Computed values

With GGA-PBEsol, we obtain for InNbC₂ (space group P3m1, No. 156) (P3m1 site ordering, fraction of unlike pairs = 38%) a formation energy per atom of 0.60 eV atom⁻¹. With PBEsol+SOC, we obtain for rock-salt SnSe (space group Fm-3m) a calculated band gap of 0.19 eV. As measured, SnSe (orthorhombic GeS type, Pnma) has a band gap of 0.9 eV. Calculations on Ca₂ScNbO₆ (space group Pmm2, No. 25) with GGA-PBEsol yield a volumetric mass density of 3.985 g cm⁻³, a mean distance to the closest neighbouring atom of 2.004 Å, a cell length a of 3.941 Å, a cell length b of 7.907 Å, a unit cell dimension c of 4.199 Å and a mean distance d_avg of the 5 nearest atoms from the Sc site of 2.030 Å. Calculations on AlSbSeTe₂ (space group R3m, No. 160) with LDA (remark: doubtful) yield an average DOS within approximately ±0.2 eV of the Fermi level of 0.041 states/eV per atom. With GGA-PBEsol, we obtain for LaBi₂ (space group Cmce, No. 64) (at the lattice parameters of YBi₂) a mean distance to the closest neighbouring atom of 3.120 Å and a mean distance d_avg of the 9 nearest atoms from the La site of 3.313 Å. Calculations on BaSc2SnO6 (space group R32) with GGA-PBE yield a volumetric mass density of 5.266 g cm⁻³, a mean distance to the closest neighbouring atom of 2.070 Å, a cell length a of 5.745 Å, a unit cell dimension c of 14.63 Å and a mean distance d_avg of the 3 nearest atoms from the Sn site of 2.010 Å. Calculations on zinc selenide (space group P6₃mc, No. 186) (at the lattice parameters of ZnS) with GGA-PBE yield a lowest q = 0 optical phonon frequency ν_opt (minus sign if imaginary) of 30.74 1/cm, an average ε_∞ of 6.966 and a mean long-wavelength refractive index of 2.639. In the lab, unstrained ZnSe (F-43m) shows a refractive index of 2.4462 (polycrystal, at 2000 nm, 293 K). In the lab, unstrained ZnSe (phase not stated) shows an electronic permittivity of 5.9 (optical dielectric constant). Calculations on In₂Al₂GaP₅ (space group C2, No. 5) with GGA-PBEsol yield a hole effective mass (harmonic mean over directions) of 0.251 m_e. With PET-MAD-S 1.6+D3(BJ) (machine-learned potential), we obtain for GaAl₄P₅ (space group Imm2, No. 44) (remark: without LO-TO splitting) a highest Γ-point phonon frequency of 459 1/cm. Calculations on CaCo₂O₄ (space group Pmmn, No. 59) with LDA (remark: doubtful) yield an average electron effective mass of 1.05 m_e. Calculations on W₃MoO₈ (space group Imm2, No. 44) with GGA-PBE yield a hole effective mass (harmonic mean over directions) of 0.490 m_e. Calculations on Pb2ZnSeTe2 (space group P3m1) (at 1.5 GPa) with revTPSS yield a calculated lowest direct band-gap energy E_dir of 0.980 eV. Calculations on Y₄As₂Te₃ (space group P4̄3m, No. 215) with r²SCAN (remark: doubtful: the gap is so narrow that the bands may be inverted) yield an average electron effective mass of 0.24 m_e. With GGA-PBE, we obtain for TiNbVN₃ (space group P3m1, No. 156) (+0.8% (112̄0) biaxial strain) an average DOS within approximately ±0.2 eV of the Fermi level of 0.464 states/eV per atom, a strain energy of 2.638 meV/atom and an average in-plane stress (σ_xx + σ_yy)/2 (tensile > 0) of 5.433 GPa. Calculations on GeSi5N8 (space group Pm) with MACE-MPA-0 (machine-learned potential) yield an average volume per atom of 10.9 Å3/atom. With GGA-PBEsol, we obtain for Na₃In (space group I4/mmm, No. 139) a cell length a of 4.831 Å, a unit cell dimension c of 9.817 Å, a volumetric mass density of 2.664 g cm⁻³, a mean distance to the closest neighbouring atom of 3.416 Å, a distance from sodium to the closest atom in its first coordination shell of 3.416 Å and a d_max from Na to its first coordination shell of 3.443 Å. Calculations on WSiC2 (space group P3m1) with SevenNet-l3i5 (machine-learned potential) yield an average volume per atom of 11.5 Å3/atom. Calculations on Zn₃SSeTe (space group P3m1, No. 156) (-1.5% (0001) biaxial strain) with Stillinger-Weber (force field) yield an average volume per atom of 23.5 Å3/atom. Calculations on Ge₃Si₇ (space group Imm2, No. 44) (+3% (001) biaxial strain) with GGA-PBE yield a strain energy of 17.27 meV/atom and an average in-plane stress (σ_xx + σ_yy)/2 (tensile > 0) of 4.142 GPa. Calculations on mercury telluride (space group P6₃/mmc, No. 194) with GGA-PBE (remark: doubtful: it includes the strain energy of another functional's geometry) yield a total energy per atom referenced to the wurtzite (B4) structure of 197.0 meV/atom. With LDA, we obtain for CdSn₂ZnO₄ (space group Imm2, No. 44) (at 6 GPa) a calculated band gap of 0.16 eV. Calculations on Cs₂Sn₂Cl₃Br₃ (space group Pmm2, No. 25) (+2.4% (001) biaxial strain) with r²SCAN yield an average volume per atom of 38.7 Å3/atom. With GGA-PBE, we obtain for RbCuMnN2 (space group P-4m2) (at 6 GPa) a cell length a of 3.532 Å, a unit cell dimension c of 6.173 Å, a volumetric mass density of 5.003 g cm⁻³, a mean distance to the closest neighbouring atom of 2.143 Å, a distance from manganese to the closest atom in its first coordination shell of 1.972 Å and a d_max from Mn to its first coordination shell of 1.972 Å. Calculations on ZnIn2Se4 (space group Aem2) with GGA-PBEsol (remark: doubtful) yield a hole effective mass (harmonic mean over directions) of 0.219 m_e.